At the HSE level, a neutral Ca vacancy in CaFeB (P4/nmm) (24-atom cell) shows an average DOS within approximately ±0.4 eV of the Fermi level of 0.287 states/eV per atom, a spin polarization near E_F of -4.03 %, a net spin magnetization integrated over the cell of 10.73 μB and a largest atomic spin magnetic moment of 1.848 μB. According to GGA-PBEsol, the (001) surface plane of Mg2CuAs2O8 (P-1) (12.4 Å thick film) has an E_surf of 0.5 J m-2. At the BEEF-vdW level, a sheet of Hf3SSe2Te3 (R3) (1 layer) (remark: doubtful) shows an E_vac − E_CBM of 4.9 eV. At the r2SCAN+rVV10 level, the Hf-Zr-Mn-Zn compound HfZr5MnZn5 (Imm2) (remark: doubtful: it includes the strain energy of another functional's geometry) shows a ΔE_f of -0.3 eV/atom. At the PBEsol+DMFT level, a W-on-Ta substitution in Ta-Rh-Al compound TaRhAl2 (P4/mmm) (on 1 of 8 sublattice sites) shows a maximum PM-phase persistent d-shell moment of 0.051 μB and a max. d-shell μ_inst of 1.107 μB. At the PET-MAD-S 1.6 (machine-learned potential) level, zirconium nitride (Zr6N5) (C2/m) shows a V/N of 13 A^3/atom. At the GGA-PBEsol level, the Mn-Fe-Co compound Mn2Fe9Co (P-6m2) (remark: not the ground state) shows a compression modulus of 290 GPa. According to BEEF-vdW, the Co-Ga-Sn compound CoGaSn (Ima2) (remark: doubtful: the cell and its end members may not have kept one structure) has a ΔE_mix vs. I4/mcm CoSn2 and I4/mcm CoGa2 of 53.27 meV per atom. According to mBEEF, a neutral vacancy on the Au sublattice in La-Au-Ga compound LaAuGa5 (P4/mmm) (28-atom host supercell, chemical potentials taken from the elemental phases) (remark: doubtful: it includes the strain energy of another functional's geometry) has an E_f of 2.1 eV. At the optB88-vdW level, a neutral Bi-on-Te antisite (next to 2 Bi and 1 Sb) in a sheet of Bi2Sb2S3Te3 (20-atom cell) (remark: doubtful) shows a net spin magnetization integrated over the cell of 0.000 μB and a largest atomic spin magnetic moment of 0.000 μB. At the GGA-PBEsol level, PuH2 (Fm-3m) (remark: not the ground state) shows an average DOS within approximately ±0.4 eV of the Fermi level of 1.730 states/eV per atom, a spin polarization near E_F of 84.71 % and a largest atomic spin magnetic moment of 4.322 μB. At the GGA-PBEsol level, Ta6Cr5Mn (Immm) shows a compression modulus of 242 GPa. At the HSE level, cesium palladium sulfide (Cs2PdS2) (Cmc21) shows a calculated maximum gap around the Fermi energy of 2.219 eV and a calculated occupied-unoccupied gap of 2.219 eV. At the HSE level, a Br-on-Se substitution in W3Se2Te4 (P-6m2) (on 1 of 8 sublattice sites) (remark: doubtful) shows a net spin magnetization integrated over the cell of 0.500 μB and a largest atomic spin magnetic moment of 0.206 μB. At the MS-PBEl level, the (110) surface plane of V-Al compound V3Al (Fm-3m) (8.5 Å thick film) (remark: doubtful: it includes the strain energy of another functional's geometry) shows an E_surf of 2.4 J m-2. At the GGA-PBEsol level, MnTiF6 (manganese hexafluorotitanate) (Fm-3m) shows a largest atomic spin magnetic moment of 4.304 μB. According to r2SCAN+D3(BJ), the (100) surface plane of barium thorium silver selenide (Ba2ThAg2Se5) (C2/m) (19.0 Å thick film) has an E_surf of 0.7 J m-2. According to r²SCAN, Y substituting for Sr in Sr2SnO4 (P42/ncm) (1 in 8) has a calculated maximum gap around the Fermi energy of 3.120 eV and a calculated occupied-unoccupied gap of 0.000 eV. Experiment gives undoped Sr2SnO4 (Cmce) an optical gap of 4.6 eV (roughly, at an unstated temperature, by optical absorption). At the GGA-PBEsol level, Cl substituting for F in CsSrF3 (Pm-3m) (1 in 21) shows a calculated maximum gap around the Fermi energy of 5.932 eV and a calculated occupied-unoccupied gap of 5.932 eV. According to GGA-PBEsol, the (11-20) surface of TaMo5 (P-3m1) (6.7 Å film) has an E_surf of 3.2 J m-2. At the HSE level, the Ag-Zn compound AgZn4 (C2/m) (remark: doubtful: it includes the strain energy of another functional's geometry) shows a ΔE_f of 0.0 eV/atom. According to HISS, the (110) surface of Ba2CaRuO6 (Fm-3m) (8.8 Å film) (remark: not the ground state) has a largest atomic spin magnetic moment of 1.961 μB. According to GGA-PBEsol, ZrPdGe (P21/m) has a V/N of 17 A^3/atom. According to rev-vdW-DF2, the Ba-Pt-In-Sn compound BaPt2InSn (P-1) has an average DOS within approximately ±0.4 eV of the Fermi level of 0.556 states/eV per atom. At the HSE level, a Zn-on-Fe substitution in iron aluminum silicide (FeAl3Si2) (Pbcn) (with 12.5% zinc) shows an average DOS within approximately ±0.4 eV of the Fermi level of 0.196 states/eV per atom. According to BLYP, a neutral vacancy on the Pt sublattice (site 2 of 4) in Ta-Pt-Al compound Ta2Pt9Al (P4/mmm) (24-atom host supercell, chemical potentials taken from the elemental phases) (remark: doubtful: it includes the strain energy of another functional's geometry) has an E_f of 0.3 eV. According to r²SCAN, a Bi-on-Sb substitution (site 2 of 2) in B5P2AsSb2 (R3m) (on 1 of 6 sublattice sites) has an a-axis length of 3.464 Å, a c of 42.58 Å, a mean distance between the dopant and its 4 nearest neighbours of 2.272 Å and a per-atom volume change ΔV/V_0 of 0.899 %. At the HSEsol level, the W-Cr compound WCr2 (Fd-3m) shows an average DOS within approximately ±0.4 eV of the Fermi level of 0.804 states/eV per atom. At the B1WC level, ZnSe (P42/mnm) shows an optical transition energy (median) of 6.249 eV. According to HSE, the Sr-Ca-Ni-Sn compound SrCaNi4Sn2 (P-6m2) has an average DOS within approximately ±0.4 eV of the Fermi level of 0.467 states/eV per atom. At the HSE level, Cd4HgS4Se (Cm) shows a ΔE_f of -0.7 eV/atom. According to optB86b-vdW, a Zn-on-Al substitution in Ga3AlP2As2 (P-4m2) (on 1 of 4 sublattice sites) (remark: doubtful: it includes the strain energy of another functional's geometry) has a ΔE_sub of 1.3 eV.